Simulation summary

formula; symmetry; theory; calculated energy band gap [eV]; measured
lead hafnate (PbHfO3); Pnma, #62; DFT-HSE06; 2.95; PbHfO3 (perovskite, Pbam): band gap 3.4 eV (optical measurement)
magnesium bismuth iodide (Mg2BiI); P-3m1, #164; DFT-HSE06; 1.24; -
strontium tantalum oxide (SrTa4O11); P6_322, #182; DFT-HSE06; 5.12; -
MnSe; P4/nmm; DFT-HSE06; 2.58; MnSe (NaCl type, Fm-3m): band gap 2.5 eV
Li2SiN2; P42/nmc; DFT-HSE06; 3.60; -
niobium monoxide (NbO); P6_3/mmc, #194; DFT-PBE; 0.00; NbO (NaCl type, Pm-3m): band gap 0 eV (a metal, no gap)
Sr2OI2; Ibam, #72; DFT-HSE06; 4.34; -
silver cobalt fluoride (AgCoF4); Cmmm, #65; r2SCAN+U; 0.73; -
barium iron telluride (BaFe2Te3); Amm2, #38; r2SCAN+rVV10; 0.51; -
lead platinum oxide (Pb2PtO6); Pmn2_1, #31; DFT-r2SCAN; 0.69; -
Hg3ICl; I4mm, #107; DD-r2SCANH with spin-orbit coupling; 1.89; -
ThZrCo4 intermetallic; R3m, #160; DFT-r2SCAN; 0.00; -
silver tantalate (AgTaO3); P-62m, #189; DFT-r2SCAN; 2.52; -
potassium lithium niobium oxide (K2LiNbO4); I-4, #82; DFT-HSE06; 6.07; -
boron triiodide (BI3); P6_3/m, #176; DFT-HSE06; 3.69; -
cesium potassium copper antimonide (CsK4CuSb2); R-3m, #166; DFT-HSE06; 1.57; -